{"formula": "tetragonal ordered CdTe0.5S0.5", "sg": "P-4m2, tetragonal", "case": "P_S center, 1 in 8", "xc": "DFT-PBE", "calculated largest eigenvalue gap in the neighborhood of the Fermi level [eV]": 0.432, "calculated E_LUMO − E_HOMO [eV]": 0.000}
{"formula": "orthorhombic CaCl2", "sg": "Pnnm, orthorhombic", "case": "Sb_Ca center, 12.5% Sb", "xc": "HSE06@PBE", "calculated largest eigenvalue gap in the neighborhood of the Fermi level [eV]": 2.279, "calculated E_LUMO − E_HOMO [eV]": 1.847, "net spin magnetic moment per cell [μ_B]": 1, "maximum local spin moment [μ_B]": 0.347, "lab value": "undoped CaCl2 (Pnnm): band gap 10.5 eV (single crystal, XPS and quantum yield)"}
{"formula": "trigonal ordered Sn0.25Si0.75", "sg": "P3m1, trigonal", "xc": "DFT-r2SCAN", "calculated largest eigenvalue gap in the neighborhood of the Fermi level [eV]": 0.226, "calculated E_LUMO − E_HOMO [eV]": 0.226}
{"formula": "gamma-Ge3N4", "sg": "Fd-3m, cubic", "xc": "PBE+rVV10L", "calculated largest eigenvalue gap in the neighborhood of the Fermi level [eV]": 2.157, "calculated E_LUMO − E_HOMO [eV]": 2.157}
{"formula": "monoclinic MgGeO3", "sg": "C2/m, monoclinic", "case": "neutral Va_O center (next to 3 Ge and 1 Mg), 30-atom cell", "xc": "mBJ", "calculated largest eigenvalue gap in the neighborhood of the Fermi level [eV]": 4.167, "calculated E_LUMO − E_HOMO [eV]": 4.167, "lab value": "undoped MgGeO3 (Pbca): optical gap 5.68 eV (polycrystal, 295 K, diffuse reflectance)"}
{"formula": "monoclinic GaAl4P4As", "sg": "Cm, monoclinic", "xc": "DFT-PBE", "calculated largest eigenvalue gap in the neighborhood of the Fermi level [eV]": 1.487, "calculated E_LUMO − E_HOMO [eV]": 1.487}
{"formula": "trigonal ordered Ga0.5Al0.5N", "sg": "P3m1, trigonal", "case": "C_N center (site 5 of 8), 4.17% C", "xc": "DFT-PBEsol", "calculated largest eigenvalue gap in the neighborhood of the Fermi level [eV]": 2.075, "calculated E_LUMO − E_HOMO [eV]": 0.000}
{"formula": "hexagonal ordered W0.5Mo0.5S2", "sg": "P-6m2, hexagonal", "xc": "PBE0@PBE", "calculated largest eigenvalue gap in the neighborhood of the Fermi level [eV]": 1.943, "calculated E_LUMO − E_HOMO [eV]": 1.943, "lab value": "W0.5Mo0.5S2 (alloy, P63/mmc): band gap 1.4 eV (photoluminescence at ambient conditions)"}
{"formula": "PtTe2", "case": "P substituting for Te in a sheet, 7.14% P", "xc": "PW91", "remark": "doubtful: the moment doesn't fit the electron count, so bands are partly filled on this k-mesh", "calculated largest eigenvalue gap in the neighborhood of the Fermi level [eV]": 0.464, "calculated E_LUMO − E_HOMO [eV]": 0.000}
{"formula": "GeSi5N8", "sg": "Pm", "xc": "PBE+D3(BJ)", "calculated largest eigenvalue gap in the neighborhood of the Fermi level [eV]": 3.923, "calculated E_LUMO − E_HOMO [eV]": 3.923}
{"formula": "W2S3Se", "sg": "P-3m1", "xc": "HSEsol", "calculated largest eigenvalue gap in the neighborhood of the Fermi level [eV]": 1.197, "calculated E_LUMO − E_HOMO [eV]": 1.197}
{"formula": "cubic LaPtSb (lanthanum platinum antimonide)", "sg": "F-43m, cubic", "xc": "DFT-PBEsol", "calculated largest eigenvalue gap in the neighborhood of the Fermi level [eV]": 0.335, "calculated E_LUMO − E_HOMO [eV]": 0.335}
{"formula": "rhombohedral InGaAl2N4 (indium gallium aluminum nitride)", "sg": "R3m, rhombohedral", "case": "Sc_In center, 1 in 4", "xc": "PBE0", "calculated largest eigenvalue gap in the neighborhood of the Fermi level [eV]": 3.421, "calculated E_LUMO − E_HOMO [eV]": 3.421}
{"formula": "rhombohedral Sr2LaFeO6 (strontium lanthanum iron oxide)", "sg": "R-3, rhombohedral", "case": "Ba_Sr center, 1 in 6", "xc": "PBE0", "calculated largest eigenvalue gap in the neighborhood of the Fermi level [eV]": 2.640, "calculated E_LUMO − E_HOMO [eV]": 2.640, "net spin magnetic moment per cell [μ_B]": 9, "maximum local spin moment [μ_B]": 3.028}
{"formula": "monoclinic InGaS3 (indium gallium sulfide)", "sg": "Cm, monoclinic", "case": "Cd_In center (6-fold site), 25% Cd", "xc": "LAK", "calculated largest eigenvalue gap in the neighborhood of the Fermi level [eV]": 0.697, "calculated E_LUMO − E_HOMO [eV]": 0.697, "lab value": "undoped InGaS3 (P61): band gap 2.73 eV (imaging spectroscopic ellipsometry)"}
{"formula": "orthorhombic BaPbTi2O6 (barium lead titanium oxide)", "sg": "Imm2, orthorhombic", "xc": "DFT-HSE06", "calculated largest eigenvalue gap in the neighborhood of the Fermi level [eV]": 3.779, "calculated E_LUMO − E_HOMO [eV]": 3.779}